PdSe2Br2Cl4 (P-1), at 2 GPa by r2SCAN+D3(BJ) -> atomic volume 25.0 A^3/atom
HfMoGe4 (C2/m) by r2SCAN -> atomic volume 16.4 A^3/atom
ZrNbSiC (P-6m2) by r2SCAN -> atomic volume 15.0 A^3/atom
InGa6P7 (R3m), at 6 GPa by optB88-vdW -> atomic volume 20.4 A^3/atom
NaICl2 (R-3m) by PBEsol -> atomic volume 29.5 A^3/atom
Ca4ClF3At4 (I-42m) by HSE06+D3 -> atomic volume 27.9 A^3/atom
Sc2HfCu (P4/mmm), uniaxial [001] strain of +1% by HSE12s+SOC -> atomic volume 20.8 A^3/atom
MoVS4 (P2/m) by vdW-DF-C09 -> atomic volume 16.7 A^3/atom
CsNbI6 (R-3m) by r2SCAN -> atomic volume 50.1 A^3/atom
LiY2O3H (Immm) by r2SCAN -> atomic volume 10.3 A^3/atom
V4Nb (R-3m), at 12 GPa by rev-vdW-DF2 -> atomic volume 13.5 A^3/atom
Cu2InGaSe4 (I-42m) by PET-OMat-S (machine-learned potential) -> atomic volume 23.9 A^3/atom
K2NiF4-type Ca2SiO4, uniaxial [110] strain of +1.6% by r2SCAN -> atomic volume 10.7 A^3/atom [experiment: unstrained Ca2SiO4 (P21/c): volume 12.32 Å³/atom (diffraction)]
InGa5N5Sb (P3m1) by PBEsol -> atomic volume 14.5 A^3/atom
ordered In0.5Al0.5Cl3 (C2) by r2SCAN+D3(BJ) -> atomic volume 24.5 A^3/atom
Al3BP4 (Amm2) by HSE06 -> atomic volume 18.2 A^3/atom
ZnHfO3 (R3c), uniaxial [1-100] strain of -0.75% by CHGNet 0.3.0 (machine-learned potential) -> atomic volume 11.8 A^3/atom
HgZn4Te3S2 (P1) by r2SCAN -> atomic volume 25.7 A^3/atom
HgO2 (Pa-3) by LDA -> atomic volume 13.3 A^3/atom [experiment: HgO2 (Pbca): volume 14.62 Å³/atom (diffraction)]
rock salt CrC by r2SCAN -> atomic volume 8.8 A^3/atom
LaIrBiO6 (P312) by PBEsol -> atomic volume 14.6 A^3/atom
Cr4N (Cmmm), at 5 GPa by AM05 -> atomic volume 10.0 A^3/atom
Ba2ZnP2 (Ibam) by PET-MAD-S 1.6+D3(BJ) (machine-learned potential) -> atomic volume 27.7 A^3/atom
Sr2Ni2OSe2F2 (I4/mmm), at 12 GPa by HSE06 -> atomic volume 14.1 A^3/atom
NiSbAs (Pmn21) by PET-OMat-S (machine-learned potential) -> atomic volume 19.0 A^3/atom
NbRh (Pm-3m) by optPBE-vdW -> atomic volume 16.4 A^3/atom [experiment: NbRh (P4/mmm): volume 15.38 Å³/atom (diffraction)]
InGaPSb (R3m) by r2SCAN -> atomic volume 27.4 A^3/atom
MgYPdAg (F-43m) by PBEsol -> atomic volume 19.5 A^3/atom
ordered PbSi0.25Ge0.75 (P3m1) by HSE06 -> atomic volume 31.1 A^3/atom
ordered Ti3In0.5Ga0.5 (P-6m2) by r2SCAN -> atomic volume 17.1 A^3/atom
Al2Ga2PAs2Sb (P1) by GFN1-xTB (tight binding) -> atomic volume 23.5 A^3/atom
Nb2PdSi2 (Immm) by r2SCAN+rVV10 -> atomic volume 15.1 A^3/atom